DFT-LDA run on ordered Sn0.5Si2.5C (Pmm2), shear strain of +5.4% between the [010] and [100] directions finished: near-Fermi-level density of states (DOS, window half-width ≈ 0.2 eV) = 0.301 states/eV per atom
r2SCAN meta-GGA run on Mo1 P2 Sb2 W1 (Cm) finished: V/N = 17.9 Å^3/atom
HSE06+D3(BJ) run on Ga1 In3 Sb4 Se4 Te8 (Pm) (remark: doubtful: it includes the strain energy of another functional's geometry) finished: ΔEf = -0.25 eV/atom
r2SCAN+rVV10 run on As2 Cr3 O8 (P-1), at the lattice parameters of Cu3As2O8 finished: maximum local spin moment = 3.237 μB
evGW0@r2SCAN run on C18H14O2Se2 (P-1), +1.5% biaxial strain in the (010) plane finished: calculated band gap = 2.23 eV
GFN1-xTB (tight binding) run on Hg1 Pb3 Se4 (P4/mmm) finished: elastic constant C44 = 18.57 GPa, Poisson's ratio νH in the Hill approximation = 0.291, polycrystalline longitudinal sound velocity = 3.939 km s⁻¹, S-wave velocity of the polycrystalline material = 2.138 km s⁻¹, Debye temperature from elastic constants = 241.4 K
vdW-DF2 run on Hg2 Si1 Te4 (I-42m) finished: K0 = 29 GPa
rVV10 run on LaCoGe (P4/nmm), -1.5% biaxial strain in the (001) plane finished: near-Fermi-level density of states (DOS, window half-width ≈ 0.2 eV) = 0.615 states/eV per atom, degree of spin polarisation around EF = 29.26 %, maximum local spin moment = 0.484 μB, MAE (positive for easy axis) = -0.024 meV/atom, MAE density (easy axis if positive) = -0.183 MJ/m³, mL (most magnetic element) = 0.021 μB
WC run on B2 CuTi finished: near-Fermi-level density of states (DOS, window half-width ≈ 0.2 eV) = 0.895 states/eV per atom, mean Fermi speed = 2.856 10⁵ m/s, degree of spin polarisation around EF = 1.34 %, maximum local spin moment = 0.564 μB
HSE06@PBE run on Li2GeO3 (lithium metagermanate) (Cmc2_1) finished: calculated band gap = 5.56 eV; vs experimental value: optical gap = 6.0 eV
r2SCAN meta-GGA run on Pd1 Pt7 (Fm-3m), at p = 12 GPa finished: near-Fermi-level density of states (DOS, window half-width ≈ 0.2 eV) = 1.709 states/eV per atom
HSE06 hybrid DFT run on Hf2ZrSiO8 (P-42m) finished: calculated Eg^dir = 5.654 eV, 50th-percentile optical transition energy = 11.12 eV
PBEsol+D3(BJ) run on CaGaAsO (P63mc) finished: hole effective mass (harmonic mean over directions) = 0.203 m_e
HSE06 hybrid DFT run on Pt2CoAl4 (P4/mmm) finished: K0 = 157 GPa
HSE06 hybrid DFT run on MgLuPd4In2 (R-3m) finished: near-Fermi-level density of states (DOS, window half-width ≈ 0.2 eV) = 0.283 states/eV per atom
DFT (PBEsol) run on Hg2 Se1 Te5 Zn4 (P3m1) (remark: without LO-TO splitting) finished: highest-frequency Γ mode without LO–TO splitting = 217 cm-1